[r2SCAN meta-GGA] Mg₂AuN [R3m]: density of states within about 0.2 eV of the Fermi level = 0.125 states/eV per atom
[DFT (PBEsol)] hcp Ru [P63/mmc], +2% uniaxial strain along [1-100], other dimensions held: density of states within about 0.2 eV of the Fermi level = 0.805 states/eV per atom, mean Fermi velocity = 6.480 10⁵ m/s, energy relative to the unstrained cell = 10.03 meV/atom, uniaxial stress, positive in tension = 11.66 GPa
[HSE06 hybrid DFT] Fe₂AlSi [P4/mmm], (100) biaxial strain, ε∥ = -3.6%, ε⊥ = 0: density of states within about 0.2 eV of the Fermi level = 0.250 states/eV per atom, mean Fermi velocity = 6.482 10⁵ m/s, energy relative to the unstrained cell = 55.49 meV/atom, mean in-plane stress, positive in tension = -25.38 GPa
[HSE06 hybrid DFT] VNiGa [I4mm]: density of states within about 0.2 eV of the Fermi level = 0.484 states/eV per atom, mean Fermi velocity = 3.731 10⁵ m/s
[r²SCAN+rVV10] A15 V₃Ge [Pm3̄n]: density of states within about 0.2 eV of the Fermi level = 1.407 states/eV per atom
[DFT (PBEsol)] PdIn [Pm-3m]: density of states within about 0.2 eV of the Fermi level = 0.345 states/eV per atom, mean Fermi velocity = 10.05 10⁵ m/s, Drude plasma energy (mean over directions) = 7.809 eV, resistivity times mean free path, ρλ (mean over directions) = 8.815 10⁻¹⁶ Ω m², energy relative to the P213 structure = 10.12 meV/atom
[DFT-LDA] CuZr₂ [C2/m], at p = 7.5 GPa: density of states within about 0.2 eV of the Fermi level = 0.964 states/eV per atom
[r²SCAN+rVV10] iron monoaluminide [Imma], (001) biaxial strain, ε = +2%: density of states within about 0.2 eV of the Fermi level = 0.528 states/eV per atom, mean Fermi velocity = 4.134 10⁵ m/s, spin polarisation near the Fermi level = -51.35 %, largest spin moment on one atom = 2.469 μB, energy relative to the unstrained cell = 8.812 meV/atom, mean in-plane stress, positive in tension = 5.415 GPa; vs experiment: unstrained FeAl (Pm-3m): ordered moment = 0 μB (for Fe)
[DFT (PBEsol)] MgZr₂Rh [P4mm], at p = 6 GPa: density of states within about 0.2 eV of the Fermi level = 0.465 states/eV per atom, mean Fermi velocity = 4.200 10⁵ m/s
[r²SCAN+rVV10] SrPtGe3 [I4mm], at 5 GPa: density of states within about 0.2 eV of the Fermi level = 0.301 states/eV per atom
[HISS] V4ReMo3 [Fmmm]: density of states within about 0.2 eV of the Fermi level = 0.478 states/eV per atom
[DFT (PBEsol)] LaGaSi [Pmmm]: density of states within about 0.2 eV of the Fermi level = 0.286 states/eV per atom, Drude plasma energy (mean over directions) = 2.841 eV, resistivity times mean free path, ρλ (mean over directions) = 33.45 10⁻¹⁶ Ω m²